First-principles data

Sr2TiRuO6 [P4/mbm], +2% biaxial strain in the (001) plane / DFT (PBEsol) / net magnetic moment: 0.2 μB per atom
WNiAl3 [I4mm], at 7.5 GPa / DFT (PBE) / volume: 14 Å³ per atom
BaSnO₂ [R3m, no. 160] / DFT (PBEsol) (remark: doubtful: it includes the strain energy of another functional's geometry) / formation energy: -1.8 eV per atom
CuInSi [I4mm, no. 107] / r²SCAN+rVV10 (remark: doubtful: it includes the strain energy of another functional's geometry) / formation energy: 0.3 eV per atom
Bi₂Sb₂SeTe₅ [Cm, no. 8], [010] axis strained uniaxially by +1.5% / PBE+D3(BJ) / energy relative to the unstrained cell: 1.110 meV/atom / uniaxial stress, positive in tension: 0.747 GPa
AlGa₂N₃ [P3̄m1, no. 164], cell parameters taken from AlSc₂N₃ / DFT-LDA / mean electron effective mass: 0.22 electron masses
Sr₂NiWO₆ [P4/mbm, no. 127] / DFT (PBEsol) / density: 7.112 g/cm³ / mean distance to the nearest neighbour: 2.042 Å / lattice constant a: 5.468 Å / lattice constant c: 8.025 Å [lab value: Sr2NiWO6 (tetragonal double perovskite, I4/m): density = 6.97 g/cm³ (powder, nanostructure, 292 K, X-ray density, nanocrystalline, 49 nm crystallites, XRD Rietveld refinement)]
AlN, 2D slab / PBE+D4 / electron affinity: 1.9 eV
HfSnS₄ [P4̄m2, no. 115] / DFT-LDA / calculated band gap: 0.0 eV
BP [R3̄m, no. 166] / DFT-LDA / mean electron effective mass: 0.34 electron masses [lab value: BP (zincblende, F-43m): electron mass = 0.67 m_e (300 K)]
PbSi₂Ge₃ [Cm, no. 8], (100) in-plane biaxial strain of +0.75% / DFT (PBEsol) / density of states within about 0.4 eV of the Fermi level: 0.131 states/eV per atom / energy relative to the unstrained cell: 0.860 meV/atom / mean in-plane stress, positive in tension: 0.757 GPa
VSe₂, 2D slab, uniaxial Δa/a0 = -3%, with a the shortest lattice vector / DFT (PBEsol) (remark: doubtful) / net magnetic moment: 0.2 μB per atom
CaSO₄ [F4̄3m, no. 216] / DFT (PBE) / volume: 26 Å³ per atom [lab value: CaSO4 (Cmcm): volume = 12.76 Å³/atom (diffraction)]
TiO2 [Fm-3m], on the lattice of HfO2 / DFT (PBEsol) / mean distance to the nearest neighbour: 2.174 Å / mean distance from the Ti site to its 8 nearest neighbours: 2.174 Å
Sr₂HfTiO₆ [Amm2, no. 38], (001) in-plane biaxial strain of +3% / PET-OMat-S+D3(BJ) (machine-learned potential) / energy relative to the unstrained cell: 21.78 meV/atom / mean in-plane stress, positive in tension: 8.459 GPa
SnGe [I2₁2₁2₁, no. 24], (001) in-plane biaxial strain of -1.6% / DFT-LDA / density of states within about 0.2 eV of the Fermi level: 0.054 states/eV per atom